Computed values

## Ta$_3$B$_4$ (Immm, no. 71)
SevenNet-l3i5 (machine-learned potential) results
volume: 10.5 Å³ per atom
observed: volume = 10.30 Å³/atom (diffraction)

## LuTeCl (P4/nmm, no. 129), lattice fixed to that of CeTeCl
PBEsol results
lowest optical phonon at the zone centre (negative if imaginary): 40.47 cm⁻¹

## ZnCd$_4$S$_4$Se (R3m, no. 160)
PET-MAD-S 1.6 (machine-learned potential) results
volume: 24.8 Å³ per atom

## PtLa$_2$Si$_3$ (Pmm2, no. 25)
PBEsol results
highest zone-centre vibration of the computed cell: 409.7 cm⁻¹

## Ti2Nb2Ru (I4/mmm)
SCAN results
remark: doubtful: it includes the strain energy of another functional's geometry
formation energy: -0.34 eV per atom

## AlTi$_4$Ge (I422, no. 97)
r2SCAN+SOC results
volume: 16.5 Å³ per atom

## CoTa$_4$Si (I422, no. 97), -1.6% axial strain in the [110] direction
r2SCAN results
lattice constant a: 6.119 Å
lattice constant c: 4.997 Å
density: 14.39 g/cm³
mean distance to the nearest neighbour: 2.576 Å
shortest distance from Co to its first shell of neighbours: 2.499 Å
longest distance from Co to its first shell of neighbours: 2.630 Å

## ordered ZrS0.5Se0.5Te (No. 156)
LDA results
lowest optical phonon at the zone centre (negative if imaginary): 26.03 cm⁻¹

## InPCl$_6$ (P312, no. 149)
r2SCAN+D3(BJ) results
calculated smallest direct gap: 3.056 eV

## SnGe$_5$N$_8$ (F$\bar{4}$3m, no. 216), +0.8% isotropic strain within the (001) plane
PBEsol results
remark: doubtful
lattice thermal conductivity along the c axis at 300 K: 30.85 W/(m K)

## Ga$_4$NP$_3$ (Amm2, no. 38)
r2SCAN+rVV10 results
calculated band gap: 0.00 eV

## CuIr3 (Cmmm)
BEEF-vdW results
density of states within about 0.2 eV of the Fermi level: 1.645 states/eV per atom
mean Fermi velocity: 3.001 10⁵ m/s

## TiMoCu (P4/nmm), -1.5% biaxial strain in the (100) plane
EAM (force field) results
volume: 15.0 Å³ per atom

## ZrHf$_4$ (I4/m, no. 87)
LDA results
density of states within about 0.2 eV of the Fermi level: 1.518 states/eV per atom

## HgCa$_2$NP (P4/mmm, no. 123)
r2SCAN results
volume: 19.9 Å³ per atom

## ZnAgMg (I4mm, no. 107)
PBEsol results
remark: doubtful
resistivity times mean free path, ρλ (along c): 12.23 10⁻¹⁶ Ω m²

## half-Heusler NiLuSb (F$\bar{4}$3m, no. 216)
r2SCAN results
mean lattice thermal conductivity at 300 K: 11.15 W/(m K)
mean lattice thermal conductivity at 300 K with a single isotope of each element: 11.40 W/(m K)
observed: thermal conductivity = 5.9 W/(m K) (polycrystal, 300 K, less the electrons' part, laser flash)

## TaPt2Se2S3Te (Cm)
HISS results
density of states within about 0.4 eV of the Fermi level: 0.150 states/eV per atom

## Pd$_3$Ti$_2$ZrSi$_3$ (P3m1, no. 156)
PET-OMat-S (machine-learned potential) results
volume: 17.5 Å³ per atom

## Rb$_2$SCl$_6$ (Fm$\bar{3}$m, no. 225)
LDA results
remark: without LO-TO splitting
highest zone-center phonon: 360 cm⁻¹

## TaNi2Cu (Pmmm)
r2SCAN results
volume: 12.5 Å³ per atom

## WNi (P4/mmm), on the lattice of WIr
r2SCAN results
density of states within about 0.2 eV of the Fermi level: 0.885 states/eV per atom
mean Fermi velocity: 3.804 10⁵ m/s
spin polarisation near the Fermi level: 19.01 %
largest spin moment on one atom: 0.569 μB

## NbSO (Pm)
HSE06+D3(BJ) results
formation energy: -1.71 eV per atom

## Zn$_4$LaMg$_2$ (I4/mmm, no. 139)
vdW-DF3-opt2 results
formation energy: -0.26 eV per atom

## Al$_5$InAsSb$_5$ (P3m1, no. 156)
rSCAN results
hole mass (harmonic mean over directions): 0.184 m_e

## Mg$_2$SeS (P$\bar{4}$m2, no. 115), superlattice, 3/3 stacking
LAK results
volume: 24.5 Å³ per atom

## AgAcOTe (P4/nmm, no. 129)
PBEsol results
remark: without LO-TO splitting
highest zone-center phonon: 389 cm⁻¹

## InAlPAs (Pmm2), on the lattice of InGaPAs
revTPSS results
calculated band gap: 1.02 eV

## LaSeO$_3$F (P$\bar{1}$, no. 2)
r2SCAN results
remark: without LO-TO splitting
highest zone-center phonon: 845 cm⁻¹

## Sn$_2$SrTe$_3$ (P$\bar{3}$m1, no. 164)
PBEsol results
volume: 33.1 Å³ per atom

## Ga$_2$Mg$_4$BaSi (P4/mmm, no. 123)
PBEsol results
volume: 23.4 Å³ per atom

## BeO (P6$_3$/m, no. 176)
PET-OMAD-S (machine-learned potential) results
remark: without LO-TO splitting
highest zone-center phonon: 1039 cm⁻¹
observed: BeO (bromellite, P63mc): highest zone-centre phonon = 1097 cm⁻¹ (Raman)